DFT results

1. NbTa2W3 [P2/m]: hybrid DFT (HSE06) E_f -0.05 eV atom⁻¹
2. KIrS2 [P63/mmc]: v2-sregTM CBM effective mass 0.41 m_e
3. IrRhCdAl [F-43m]: PET-OMat-S (machine-learned potential) E_f -0.38 eV atom⁻¹
4. HgHI [P1]: PET-OMAD-S+D3(BJ) (machine-learned potential) mean atomic volume 25.9 Å3/atom
5. MgZr2Sn [P4/mmm]: PET-MAD-S 1.6 (machine-learned potential) elastic stiffness c44 64.90 GPa, ν_VRH 0.301, longitudinal wave velocity of the polycrystalline aggregate 4.717 km s⁻¹, polycrystalline shear wave velocity 2.517 km s⁻¹, Debye temperature derived from elastic moduli 300.1 K
6. Sn5C [P3m1]: r2SCAN+rVV10 mean atomic volume 28.4 Å3/atom
7. CdHg5S4Te2 [P3m1], +3% uniaxial strain along [11-20]: DFT (r2SCAN) mean atomic volume 29.1 Å3/atom
8. Al6P5As [C222]: PET-MAD-S 1.6 (machine-learned potential) bulk modulus B 78 GPa
9. CoBiS [Pmn21]: TM N(E) within ~0.2 eV of EF 0.390 states/eV per atom
10. zinc-blende CdSe [F-43m], +1.2% biaxial strain in the (110) plane: DFT (r2SCAN) crystal density 5.431 g/cm3, average distance from each atom to its closest neighbor 2.666 Å, shortest Se nearest-neighbour distance 2.666 Å, longest Se bond length in the first coordination shell 2.673 Å, strain along the (110) plane normal -1.189 %; vs measured: unstrained CdSe (sphalerite, F-43m): density 5.674 g/cm³
11. BaSr3Li3AgAs4 [Cm]: DFT (r2SCAN) longitudinal wave velocity of the polycrystalline aggregate 4.421 km s⁻¹, polycrystalline shear wave velocity 2.720 km s⁻¹, Debye temperature derived from elastic moduli 306.0 K
12. 4H-metallic silver, -2% biaxial strain in the (0001) plane: DFT (r2SCAN) a 2.851 Å, unit cell dimension c 9.612 Å, crystal density 10.59 g/cm3, average distance from each atom to its closest neighbor 2.851 Å, shortest Ag nearest-neighbour distance 2.851 Å, longest Ag bond length in the first coordination shell 2.913 Å; vs measured: unstrained Ag (Fm-3m): density 10.5 g/cm³ (bulk); unstrained Ag (P63/mmc): a = 2.886, c = 10 Å (diffraction)
13. Na3Ir3SeS5 [Cm]: DFT-LDA (remark: doubtful) CBM effective mass 0.32 m_e
14. Li2LaAlTe4 [P2/m]: PET-MAD-S 1.6 (machine-learned potential) Voigt–Reuss–Hill shear modulus 19.28 GPa, E_Hill 48.79 GPa, ν_VRH 0.265, longitudinal wave velocity of the polycrystalline aggregate 3.454 km s⁻¹, polycrystalline shear wave velocity 1.952 km s⁻¹, Debye temperature derived from elastic moduli 212.1 K
15. PdAlTe4 [C2/m], -2.4% biaxial strain in the (001) plane, other dimensions held: PET-OMAD-S (machine-learned potential) (remark: without LO-TO splitting) maximum zone-center phonon frequency (no LO-TO splitting) 296 1/cm
16. Sn2Ge7Si3 [P3m1]: r2SCAN+rVV10 mean atomic volume 23.9 Å3/atom
17. LaAuSO2 [P21]: DFT (r2SCAN) one-third of the trace of the high-frequency dielectric tensor 5.570, directionally averaged long-wavelength refractive index 2.360
18. In2SnCl2Br2 [C2/m]: rVV10 E_f -1.04 eV atom⁻¹
19. CaMgSe2 [P-4m2]: RPA@r2SCAN formation energy referenced to the F-43m phases of MgSe and CaSe 34.03 meV atom⁻¹
20. Li4BaAs2 [R-3m]: MVS hole eff. mass (directional harmonic avg.) 0.484 m_e
21. MnFe3 [Pm-3m]: revTPSS E_f 0.27 eV atom⁻¹
22. Pb4CdSnS6 [P-3m1]: PET-MAD-S 1.6 (machine-learned potential) mean atomic volume 25.2 Å3/atom
23. PtNi3O6 [R3]: PBEsol+SOC net spin moment 0.00 μB per atom
24. Al3As2Sb [P3m1]: DFT-LDA (remark: doubtful: it includes the strain energy of another functional's geometry) E_f -0.33 eV atom⁻¹